optPBE-vdW run on RuIn₃ in P4₂/mnm, #136, +1% (110) biaxial strain finished: strain-induced change in total energy = 2.067 meV per atom, average in-plane stress (tensile positive) = 1.453 GPa
vdW-DF2 run on ordered Cd₀.₂₅Zn₀.₇₅Se in Pm, #6 finished: E_f = -0.70 eV/atom
GGA-PBEsol run on CaCu in Cmcm, #63 finished: cell volume per atom = 22.8 A^3/atom
HSE run on ordered Zn₀.₅Hg₀.₅Te in P3m1, #156 finished: cell volume per atom = 32.1 A^3/atom
optB88-vdW run on TiAgAl₆ in P4/mmm, #123 finished: calculated VBM–CBM gap = 0.00 eV
LAK run on ordered PbSe₀.₇₅Te₀.₂₅ in Cmmm, #65 finished: cell volume per atom = 32.9 A^3/atom
r²SCAN run on AlSiCN in P3m1, #156, at 4 gigapascals (remark: without LO-TO splitting) finished: highest optical phonon frequency at Γ = 820 cm⁻¹
HSE run on CaSiTeO₆ in P6̄c2, #188 finished: calculated lowest direct bandgap = 5.644 eV
r2SCAN+rVV10 run on SnTe₂ in P6₃/mmc, #194, using the TiTe₂ cell parameters finished: average nearest-neighbor distance ⟨dNN⟩ = 3.005 Å, avg. NN distance at the Sn site (6 neighbors) = 3.005 Å
GGA-PBEsol run on Li3UO4 in I4/mmm, +1% uniaxial strain along [100] finished: cell length c = 8.354 Å, calculated density = 6.454 g/cm3, average nearest-neighbor distance ⟨dNN⟩ = 2.063 Å, minimum distance from O to its nearest neighbors = 1.998 Å, d_max from O to its first coordination shell = 2.245 Å, average transverse strain = -0.247 %
AM05 run on ScZn₂SbS₅O in P1, #1 (remark: doubtful: it includes the strain energy of another functional's geometry) finished: mixing enthalpy with respect to R3 ScZn₂SbO₆ and R3 ScZn₂SbS₆ = 12.15 meV per atom
PET-OMAD-S (machine-learned potential) run on Cu7Si in Fm-3m finished: cell volume per atom = 11.4 A^3/atom
HSE03 run on ordered GeS₀.₅Se₀.₅ in I4₁/amd, #141, at 2 gigapascals finished: calculated VBM–CBM gap = 0.00 eV; vs expt.: GeS0.5Se0.5 (alloy, Pnma) at ambient pressure: band gap 1.38 eV (polarised absorption and photoreflectance)
r²SCAN run on Nb₅Pd in Cmmm, #65, +2% (010) biaxial strain, out-of-plane dimension fixed finished: lowest optical phonon frequency at Γ (imaginary shown as negative) = 92.87 cm⁻¹
r²SCAN run on GaAl₆P₇ in R3m, #160 finished: electron effective mass = 0.33 m₀
GGA-PBEsol run on KRb₃Br₄F₄ in Amm2, #38 finished: electron effective mass = 1.01 m₀